tetragonal Pb2HfRuO6 (I4mm, no. 107) by r²SCAN -> density of states within about 0.2 eV of the Fermi level 0.272 states/eV per atom, spin polarisation near the Fermi level -100 %, largest spin moment on one atom 1.426 μB
SnSi$_2$ (P$\bar{3}$m1, #164) by r²SCAN -> density of states within about 0.2 eV of the Fermi level 0.275 states/eV per atom
InSn3 (Fm-3m) by DFT-LDA -> density of states within about 0.2 eV of the Fermi level 0.562 states/eV per atom, mean Fermi velocity 10.91 10⁵ m/s
HfNb4C2N3 (R3m), at 8 GPa by BLYP -> density of states within about 0.2 eV of the Fermi level 0.326 states/eV per atom
TaMo$_2$ (I4/mmm, #139) by r²SCAN -> density of states within about 0.2 eV of the Fermi level 0.406 states/eV per atom, mean Fermi velocity 7.988 10⁵ m/s
CdZn4SeTe4 (R-3m) by GGA-PBEsol (remark: doubtful) -> density of states within about 0.2 eV of the Fermi level 0.361 states/eV per atom
L12 VRh$_3$, under uniaxial strain of +1.6% in the [001] direction by GGA-PBE -> density of states within about 0.2 eV of the Fermi level 0.610 states/eV per atom, mean Fermi velocity 4.756 10⁵ m/s
RhTe2 (Pnnm), -0.5% uniaxial strain along [010] by GGA-PBEsol (remark: doubtful: the average over energy may be far from the value at the Fermi level itself, and can even change the other way) -> density of states within about 0.2 eV of the Fermi level 0.721 states/eV per atom
MgMo4Al (C2/m), +2.4% biaxial strain in the (001) plane by GGA-PBE -> density of states within about 0.2 eV of the Fermi level 0.770 states/eV per atom
TaNI, nanosheet by GGA-PBEsol -> density of states within about 0.2 eV of the Fermi level 0.482 states/eV per atom
CoPtPdRu (Pmmm, #47) by GGA-PBEsol -> density of states within about 0.2 eV of the Fermi level 1.527 states/eV per atom, mean Fermi velocity 2.971 10⁵ m/s, spin polarisation near the Fermi level -13.82 %, largest spin moment on one atom 1.818 μB
fluorite-type CoSi$_2$ (Fm$\bar{3}$m, #225) by LAK -> density of states within about 0.2 eV of the Fermi level 0.327 states/eV per atom, mean Fermi velocity 7.754 10⁵ m/s
AlSi$_2$O$_6$ (C222, #21), ε$_{biax}$ = -3% in the (001) plane by GGA-PBE -> density of states within about 0.2 eV of the Fermi level 0.670 states/eV per atom
Lu$_2$SbBi (R$\bar{3}$m, #166) by revPBE+D3(BJ) -> density of states within about 0.2 eV of the Fermi level 0.152 states/eV per atom, mean Fermi velocity 7.573 10⁵ m/s
SrRuO$_3$ (I4/mcm, #140) by LDA (VWN) -> density of states within about 0.2 eV of the Fermi level 0.721 states/eV per atom, spin polarisation near the Fermi level -9.99 %, largest spin moment on one atom 0.749 μB [lab value: SrRuO3 (Pnma): ordered moment = 1.4 μB (for Ru, at a low temperature, by neutron diffraction, on a powder)]
Ni$_2$Au$_2$In$_3$Sn$_3$ (P3m1, #156), ε$_{biax}$ = +0.8% in the (10$\bar{1}$0) plane by rSCAN -> density of states within about 0.2 eV of the Fermi level 0.309 states/eV per atom
ScNbH$_2$ (Pmmm, #47), ε$_{biax}$ = +3.6% in the (100) plane by GGA-PBEsol -> density of states within about 0.2 eV of the Fermi level 0.472 states/eV per atom
FeCoNi$_2$ (F$\bar{4}$3m, #216) by revPBE -> density of states within about 0.2 eV of the Fermi level 1.129 states/eV per atom, mean Fermi velocity 2.222 10⁵ m/s, spin polarisation near the Fermi level -71.97 %, largest spin moment on one atom 2.806 μB
TiAlN2 (P-4m2) by WC -> density of states within about 0.2 eV of the Fermi level 0.556 states/eV per atom, mean Fermi velocity 3.111 10⁵ m/s
fcc Cu by DFT-LDA -> density of states within about 0.2 eV of the Fermi level 0.286 states/eV per atom, mean Fermi velocity 11.21 10⁵ m/s, shear modulus (Hill average) 62.98 GPa, Young's modulus (Hill average) 169.8 GPa, elastic constant C11 229.3 GPa, elastic constant C12 164.7 GPa [lab value: shear modulus = 46 GPa (99.90% pure), Young's modulus = 130 GPa (fcc), C11 = 168 GPa (single crystal, 300 K), C12 = 123.9 GPa (single crystal, 298 K)]
Bi$_2$RuFeO$_6$ (R3, #146) by GGA-PBEsol (remark: doubtful: the average over energy may be far from the value at the Fermi level itself, and can even change the other way) -> density of states within about 0.2 eV of the Fermi level 0.675 states/eV per atom, spin polarisation near the Fermi level 21.79 %
Fe$_2$CoNi (P$\bar{6}$m2, #187) by GGA-PBEsol -> density of states within about 0.2 eV of the Fermi level 1.438 states/eV per atom, mean Fermi velocity 2.178 10⁵ m/s, spin polarisation near the Fermi level -6.05 %, largest spin moment on one atom 2.039 μB
TaZrC (P3m1, #156), fixed TaVC cell by revTPSS -> density of states within about 0.2 eV of the Fermi level 0.602 states/eV per atom, mean Fermi velocity 4.024 10⁵ m/s
TiNi$_3$ (Pm$\bar{3}$m, #221), fixed FeNi$_3$ cell by revPBE (remark: doubtful) -> density of states within about 0.2 eV of the Fermi level 0.226 states/eV per atom
KNi$_2$Se$_2$ (I4/mmm, #139) by GGA-PBEsol -> density of states within about 0.2 eV of the Fermi level 1.064 states/eV per atom
WNbSe$_3$Te (P3m1, #156) by DFT-LDA -> density of states within about 0.2 eV of the Fermi level 0.513 states/eV per atom
Ni$_2$LiAg$_3$H$_4$ (Amm2, #38) by GGA-PBEsol -> density of states within about 0.2 eV of the Fermi level 0.255 states/eV per atom
Cr$_2$Tl (I4/mmm, #139), ε$_{biax}$ = -3% in the (001) plane by GGA-PBEsol -> density of states within about 0.2 eV of the Fermi level 0.947 states/eV per atom, mean Fermi velocity 2.898 10⁵ m/s, energy relative to the unstrained cell 12.76 meV/atom, mean in-plane stress, positive in tension -4.941 GPa
ordered Ge$_{0.5}$Si$_{1.5}$C$_3$ (Cm, #8), ε$_{biax}$ = -1.2% in the (010) plane by optB88-vdW -> density of states within about 0.2 eV of the Fermi level 0.073 states/eV per atom
MnFeCo2Ni4 (Pmm2), +1.2% uniaxial strain along [001] by GGA-PBEsol -> density of states within about 0.2 eV of the Fermi level 0.986 states/eV per atom, spin polarisation near the Fermi level -10.73 %, largest spin moment on one atom 2.921 μB, energy relative to the unstrained cell 0.748 meV/atom, uniaxial stress, positive in tension 1.973 GPa
AlCu (R$\bar{3}$m, #166), +1.5% axial strain along [0001] at fixed cross-section by AM05 -> density of states within about 0.2 eV of the Fermi level 0.331 states/eV per atom, mean Fermi velocity 9.249 10⁵ m/s
MoSiC$_2$ (P3m1, #156), ε$_{biax}$ = +1.6% in the (0001) plane by DFT-LDA -> density of states within about 0.2 eV of the Fermi level 0.306 states/eV per atom, mean Fermi velocity 3.386 10⁵ m/s